1. LaPtI (P-3m1, trigonal): HSE calculated band gap 1.42 eV
2. PbCu$_{2}$O$_{2}$ (C2/c, monoclinic): HSE calculated band gap 1.59 eV [measured: band gap 1.7 eV (powder, optical measurement)]
3. CaB$_{2}$O$_{4}$(I): r2SCAN+rVV10 bulk modulus 88 GPa
4. cryolite-type Na$_{3}$CuF$_{6}$: r2SCAN+U volume 11.9 Å³ per atom
5. perovskite HoScO$_{3}$: HSE06, on the structure from r2SCAN electronic permittivity in HSE06 4.08
6. LiInTe$_{2}$ (I-42d, tetragonal): HSE06+D3 calculated least direct gap 2.47 eV, calculated band gap with spin-orbit coupling 2.16 eV, density 5.08 g/cm³, energy above competing phases -23 meV/atom [measured: band gap 1.5 eV (tetragonal, direct), band gap 1.46 eV (chalcopyrite), density 4.87 g/cm³ (tetragonal)]
7. Li2SrPbO4 (I-42m): HSE calculated least direct gap 2.95 eV
8. AgZnInSe3 (Cm), (010) surface: r²SCAN surface energy 0.34 J/m²
9. MgTi$_{4}$O$_{8}$ (F-43m, cubic): GGA-PBEsol shear modulus 63 GPa, Young's modulus 165 GPa
10. fcc Pr (Fm-3m, cubic): r2SCAN+rVV10 shear modulus 14 GPa, Young's modulus 38 GPa [measured: Pr (P63/mmc): shear modulus 13.8 GPa (polycrystal, 298 K); Pr (α, dhcp, P63/mmc): Young's modulus 37.3 GPa (300 K)]
11. CuAl2-type Ta2Ni (I4/mcm): r²SCAN width of the hyperbolic range of photon energy 0.00 eV, chroma C* 7, lightness L* 80.5, redness a* -1, yellowness b* 7, least plasma energy over polarisations 3.73 eV
12. hexagonal perovskite NaBa$_{3}$Ru$_{2}$O$_{9}$: r²SCAN largest atomic moment 1.17 μB, magnetisation 0.00 T, size of the spin polarisation at Fermi level 0.00 %, lead of parallel spins over the best other order -22 meV per magnetic atom